Computed values

- krieselite (Al₂GeO₄F₂): CHGNet 0.3.0 (machine-learned potential) volume 11 Å^3/atom; vs experiment: volume = 10.11 Å³/atom (302 K, diffraction)
- TiSiC₂ (#156): r2SCAN meta-GGA volume 12 Å^3/atom
- Li-Ti-Pt compound LiTiPt₂ (#225): DFT (PBEsol) volume 14 Å^3/atom
- FeSi-type osmium monosilicide: r2SCAN meta-GGA volume 14 Å^3/atom; vs experiment: volume = 13.22 Å³/atom (diffraction)
- barium lead titanium oxide BaPbTi₂O₆ (#25): DFT (PBEsol) volume 13 Å^3/atom
- Au-Cu-Sn compound AuCu₃Sn₄ (#12), (001) biaxial strain, ε = -0.75%: DFT (PBE) volume 21 Å^3/atom
- YAlGa2N4 (R3m): PET-MAD-S 1.6 (machine-learned potential) volume 10 Å^3/atom
- NbReS2Se2 (P-6m2), +1.5% biaxial strain in the (0001) plane: optB88-vdW volume 21 Å^3/atom
- SnGe₃S₄ (#6), uniaxial strain ε = -0.5% along [100]: PET-OMAD-S (machine-learned potential) volume 21 Å^3/atom
- Pt₃CoGeSi₃ (#6): MACE-MPA-0 (machine-learned potential) volume 15 Å^3/atom
- Mg4HfSiO8 (C2/m): r2SCAN meta-GGA volume 11 Å^3/atom
- GeSiO₄ (#65): DFT-LDA volume 8 Å^3/atom
- potassium silver bromide KAgBr₂ (#164): DFT-LDA volume 27 Å^3/atom
- nickel tin niobium oxide NiSnNb₂O₈ (#12), (001) biaxial strain, ε = +0.5%: PET-OMat-S (machine-learned potential) volume 14 Å^3/atom
- ScIn2AlO6 (R3), R3 order with 42% unlike pairs: DFT (PBEsol) volume 11 Å^3/atom
- bismuth antimonide (BiSb) (#221): PET-OMAD-S (machine-learned potential) volume 28 Å^3/atom